Task: estimate the MACE-MPA-0 (machine-learned potential) result for cadmium monosulfide (CdS) in P6$_3$mc, hexagonal (uniaxial [0001] strain of -0.75%).
Answer: volume 26.2 Å³/atom
When unstrained CdS (F-43m) is measured, the volume is 24.81 Å³/atom (diffraction).

Task: estimate the PET-OMAD-S (machine-learned potential) result for Ni3S2 in R32 (-1.6% uniaxial strain along [11-20]).
Answer: volume 12.8 Å³/atom
As measured, unstrained Ni3S2 (R32) has a volume of 13.60 Å³/atom (diffraction).